Calculated properties

r2SCAN run on rutile-type CoF2, -3.6% biaxial strain parallel to (001) finished: cell volume per atom = 11.1 Å³/atom [observed: unstrained CoF2 (P42/mnm): volume 11.69 Å³/atom (diffraction)]
PET-MAD-S 1.6 (machine-learned potential) run on cubic K3Sb in Fm-3m finished: cell volume per atom = 37.4 Å³/atom [observed: volume 38.29 Å³/atom (diffraction)]
r2SCAN run on SnPbCd2Zn4Te8 in No. 6, -2.4% biaxial strain parallel to (010) finished: cell volume per atom = 31.8 Å³/atom
PBE run on Ga2AlInS6 in No. 8 finished: cell volume per atom = 22.4 Å³/atom
PBEsol run on Zn2GeSiN4 in P21 finished: cell volume per atom = 10.8 Å³/atom
SevenNet-0 (machine-learned potential) run on Mn3HgTe4 in P-43m, at 2 GPa finished: cell volume per atom = 31.8 Å³/atom
r2SCAN run on LaPbAlNbO6 in No. 216, -1% biaxial strain parallel to (111) finished: cell volume per atom = 12.0 Å³/atom
PBE run on Y3Rh2CoGa8 in Immm finished: cell volume per atom = 18.1 Å³/atom
LDA run on Pb4S2SeTe in Pm finished: cell volume per atom = 27.6 Å³/atom
PET-OMat-S+D3(BJ) (machine-learned potential) run on Mo2SSe3 in P-3m1, P-3m1 order with 20% unlike pairs finished: cell volume per atom = 19.1 Å³/atom
PBEsol run on CoNi4Si10 in No. 166, at 6 GPa finished: cell volume per atom = 12.4 Å³/atom
vdW-DF run on tetragonal perovskite BaTiO3 finished: cell volume per atom = 14.0 Å³/atom [observed: volume 12.86 Å³/atom (diffraction)]
MACE-MPA-0 (machine-learned potential) run on NbW3AlN5 in P3m1 finished: cell volume per atom = 9.9 Å³/atom
MACE-MPA-0 (machine-learned potential) run on HfSn3O8 in No. 21 finished: cell volume per atom = 14.1 Å³/atom
PBE run on GePb2C2Sn in No. 156 finished: cell volume per atom = 22.6 Å³/atom
PET-OMAD-S (machine-learned potential) run on wurtzite InAs in No. 186, uniaxial [1-100] strain of -2% finished: cell volume per atom = 28.0 Å³/atom [observed: unstrained InAs (F-43m): volume 27.79 Å³/atom (diffraction)]
PBE run on ordered Ta0.25Nb0.75O2 in No. 65 finished: cell volume per atom = 12.0 Å³/atom
CHGNet 0.3.0 (machine-learned potential) run on BaSrZrTiO6 in No. 47, uniaxial [010] strain of -0.8% finished: cell volume per atom = 13.8 Å³/atom
LDA run on willemite-II Si3N4 finished: cell volume per atom = 9.4 Å³/atom [observed: Si3N4 (P63/m): volume 10.39 Å³/atom (150 K, diffraction)]
PET-OMat-S (machine-learned potential) run on ordered AlP0.5Sb0.5 in No. 160, at 2 GPa finished: cell volume per atom = 24.5 Å³/atom
PET-OMAD-S (machine-learned potential) run on ordered W0.5Mo0.5Ru3 in No. 187, uniaxial [1-100] strain of -2.25% finished: cell volume per atom = 13.7 Å³/atom
PBEsol run on In2PbP2 in No. 63, uniaxial [100] strain of -0.8% finished: cell volume per atom = 24.1 Å³/atom
MACE-MPA-0+D3(BJ) (machine-learned potential) run on In2NP in No. 160 finished: cell volume per atom = 20.4 Å³/atom
PBE run on beta′-NbRu finished: cell volume per atom = 16.1 Å³/atom [observed: volume 15.21 Å³/atom (diffraction)]
r²SCAN+rVV10 run on β-H2NiO2, initial space group C2/m finished: cell volume per atom = 7.4 Å³/atom [observed: volume 7.80 Å³/atom (293 K, diffraction)]
PBEsol+D3 run on zinc-blende AlP, uniaxial [110] strain of +0.8% finished: cell volume per atom = 20.5 Å³/atom
PBE run on zinc-blende BAs finished: cell volume per atom = 13.9 Å³/atom [observed: volume 13.63 Å³/atom (diffraction)]
optB88-vdW run on Ta2NbSe2Te4 in No. 8, uniaxial [001] strain of +0.75% finished: cell volume per atom = 26.4 Å³/atom
PBE+D3(BJ) run on As2Se3 in C2/m finished: cell volume per atom = 22.9 Å³/atom [observed: volume 23.13 Å³/atom (diffraction)]
AM05 run on PbGe2 in No. 187 finished: cell volume per atom = 28.9 Å³/atom
PBEsol run on BaCaTa2O6 in No. 123, at 10 GPa finished: cell volume per atom = 12.5 Å³/atom
PBE run on SrCaTi2O6 in No. 121, -1.5% biaxial strain parallel to (001) finished: cell volume per atom = 11.6 Å³/atom